Simulation summary

PBEsol run on dicobalt silicide (Co2Si) (space group Fm-3m) (remark: without LO-TO splitting) finished: highest phonon wavenumber at q = 0 (without LO–TO splitting) = 433 1/cm
MACE-MPA-0 (machine-learned potential) run on NbIrRhPt (space group Pmmm) (remark: without LO-TO splitting) finished: highest phonon wavenumber at q = 0 (without LO–TO splitting) = 203 1/cm
r²SCAN run on ordered PdS0.5Se0.5 (space group P-4m2) (remark: without LO-TO splitting) finished: highest phonon wavenumber at q = 0 (without LO–TO splitting) = 382 1/cm
PET-OMAD-S (machine-learned potential) run on BaCuZnIn (space group R3m) (remark: without LO-TO splitting) finished: highest phonon wavenumber at q = 0 (without LO–TO splitting) = 175 1/cm
r²SCAN run on strontium orthosilicate (Sr2SiO4) (space group P21/m) (remark: without LO-TO splitting) finished: highest phonon wavenumber at q = 0 (without LO–TO splitting) = 921 1/cm
PBEsol run on Al5N2PAs2 (space group R3m), at 8 GPa (remark: without LO-TO splitting) finished: highest phonon wavenumber at q = 0 (without LO–TO splitting) = 721 1/cm
r²SCAN run on ordered In0.75Ga0.25P (space group P-43m) (remark: without LO-TO splitting) finished: highest phonon wavenumber at q = 0 (without LO–TO splitting) = 335 1/cm
PBEsol run on WZ gallium arsenide, +3% biaxial strain in the (11-20) plane, other dimensions held (remark: without LO-TO splitting) finished: highest phonon wavenumber at q = 0 (without LO–TO splitting) = 251 1/cm [experiment: GaAs (P63mc): highest zone-centre phonon = 267 cm⁻¹ (nanostructure, Raman scattering at room temperature)]
SevenNet-l3i5+D3(BJ) (machine-learned potential) run on Bi4As2Se3 (space group P-3m1) (remark: without LO-TO splitting) finished: highest phonon wavenumber at q = 0 (without LO–TO splitting) = 184 1/cm
HSE06 run on InAl5AsSb5 (space group P3m1), -1.5% biaxial strain in the (11-20) plane (remark: without LO-TO splitting) finished: highest phonon wavenumber at q = 0 (without LO–TO splitting) = 373 1/cm
PBEsol run on CoNiCuSn2 (space group P3m1), -2% biaxial strain in the (11-20) plane (remark: without LO-TO splitting) finished: highest phonon wavenumber at q = 0 (without LO–TO splitting) = 282 1/cm
HSE06 run on Ti3Mo3Ge2Si (space group P-62m), +2% uniaxial strain along [0001] (remark: without LO-TO splitting) finished: highest phonon wavenumber at q = 0 (without LO–TO splitting) = 445 1/cm
r²SCAN run on Ta2AlCo5 (space group C222), +2.4% uniaxial strain along [100] (remark: without LO-TO splitting) finished: highest phonon wavenumber at q = 0 (without LO–TO splitting) = 375 1/cm
PBEsol run on Mg3PBr3 (space group Pm) (remark: without LO-TO splitting) finished: highest phonon wavenumber at q = 0 (without LO–TO splitting) = 429 1/cm
PBEsol run on D019 WIr3 (remark: without LO-TO splitting) finished: highest phonon wavenumber at q = 0 (without LO–TO splitting) = 201 1/cm
PBEsol run on In2Al5As5Sb2 (space group R3m) (remark: without LO-TO splitting) finished: highest phonon wavenumber at q = 0 (without LO–TO splitting) = 369 1/cm
PBEsol run on YGaV2O8 (space group I-4), on the lattice of YScV2O8 (remark: without LO-TO splitting) finished: highest phonon wavenumber at q = 0 (without LO–TO splitting) = 799 1/cm
EAM (force field) run on TiAg3 (space group P63/mmc), +2% biaxial strain in the (0001) plane (remark: without LO-TO splitting) finished: highest phonon wavenumber at q = 0 (without LO–TO splitting) = 214 1/cm
PBEsol run on TaTiCN (space group Pmm2) (remark: without LO-TO splitting) finished: highest phonon wavenumber at q = 0 (without LO–TO splitting) = 618 1/cm
HSE06 run on Pt3Ni2Au (space group P4/mmm), at 5 GPa (remark: doubtful; without LO-TO splitting) finished: highest phonon wavenumber at q = 0 (without LO–TO splitting) = 261 1/cm
SevenNet-l3i5 (machine-learned potential) run on YScZnIn (space group F-43m) (remark: without LO-TO splitting) finished: highest phonon wavenumber at q = 0 (without LO–TO splitting) = 141 1/cm
PBEsol run on Ga6As5Sb (space group Pmm2) (remark: without LO-TO splitting) finished: highest phonon wavenumber at q = 0 (without LO–TO splitting) = 264 1/cm
PBEsol run on ordered Sc0.5In0.5N (space group R-3m) (remark: without LO-TO splitting) finished: highest phonon wavenumber at q = 0 (without LO–TO splitting) = 609 1/cm
SevenNet-0 (machine-learned potential) run on RbKTe (space group P4/nmm) (remark: without LO-TO splitting) finished: highest phonon wavenumber at q = 0 (without LO–TO splitting) = 116 1/cm
r²SCAN run on Sr4Cd (space group Pm-3m) (remark: without LO-TO splitting) finished: highest phonon wavenumber at q = 0 (without LO–TO splitting) = 143 1/cm
r²SCAN run on In2BiAs (space group I-42d) (remark: without LO-TO splitting) finished: highest phonon wavenumber at q = 0 (without LO–TO splitting) = 206 1/cm
r²SCAN run on Ba3SrNb2O9 (space group P-3m1), -1.5% biaxial strain in the (10-10) plane (remark: without LO-TO splitting) finished: highest phonon wavenumber at q = 0 (without LO–TO splitting) = 843 1/cm
r²SCAN run on Ba2LaTaO6 (space group R-3), -3% biaxial strain in the (0001) plane (remark: without LO-TO splitting) finished: highest phonon wavenumber at q = 0 (without LO–TO splitting) = 816 1/cm
PBEsol run on VPdS2 (space group P-6m2) (remark: without LO-TO splitting) finished: highest phonon wavenumber at q = 0 (without LO–TO splitting) = 542 1/cm
LDA run on hexagonal gallium telluride (remark: without LO-TO splitting) finished: highest phonon wavenumber at q = 0 (without LO–TO splitting) = 294 1/cm [experiment: GaTe (P63/mmc): highest zone-centre phonon = 287 cm⁻¹ (by Raman spectroscopy, on a film)]
PET-OMat-S (machine-learned potential) run on SrMn2Sb2 (space group P-3m1) (remark: not the ground state; doubtful: it relaxed to a cell whose proportions differ from the given one's by over 8%; without LO-TO splitting) finished: highest phonon wavenumber at q = 0 (without LO–TO splitting) = 190 1/cm
HSE06 run on FeCd2Ag (space group P4/mmm), +1% biaxial strain in the (001) plane (remark: doubtful; without LO-TO splitting) finished: highest phonon wavenumber at q = 0 (without LO–TO splitting) = 178 1/cm